Simulation summary

| crystal | space group | case | observed | functional | remark | result |
|---|---|---|---|---|---|---|
| orthorhombic In3Ga3PAs5 | Pmm2 | uniaxial [001] strain of +1.5% | - | PBEsol0 | - | computed band gap 1.4 eV |
| bronze-phase TiO2 | - | (001)-plane biaxial strain: +2.4%, cell clamped out of plane | - | Buckingham (force field) | - | energy relative to the unstrained cell 16.96 meV/atom; mean in-plane stress, positive in tension 8.820 GPa |
| hexagonal InS | P63/mmc | - | - | LDA | - | bulk modulus 35 GPa |
| rhombohedral CaPdBr6 | R-3 | - | - | PET-MAD-S 1.6 (machine-learned potential) | - | volume 29 Å³ per atom |
| hexagonal InGa3N4 | P63mc | +3.38% [1-100]/[0001] shear strain | - | r²SCAN | - | energy relative to the unstrained cell 3.628 meV/atom; shear stress 2.787 GPa |
| monoclinic Si2CGe | Cm | - | - | PBE | - | lattice constant a 11.50 Å; lattice constant b 3.442 Å; lattice constant c 6.226 Å; density 3.849 g/cm³; mean distance to the nearest neighbour 2.039 Å; β of the conventional cell 99.56 ° |
| trigonal CoPtFe | P3m1 | - | - | PBEsol | - | volume 13 Å³ per atom |
| GaTe | - | 2D slab | - | rev-vdW-DF2 | - | ionization potential 5.4 eV |
| tetragonal Ta2MoSi6 | I4/mmm | - | - | r²SCAN | - | volume 14 Å³ per atom |
| tetragonal MnFeAs | P4/nmm | - | volume = 14.00 Å³/atom (diffraction) | SevenNet-l3i5 (machine-learned potential) | - | volume 13 Å³ per atom |
| ZrMnSi | Pnma | spins alternating (010) planes | - | PBE | - | net magnetic moment 0.0 μB per atom |
| orthorhombic In2AlAs3 | Imm2 | in the In2AlP3 lattice | - | PBEsol | without LO-TO splitting | highest zone-center phonon frequency 392 cm⁻¹ |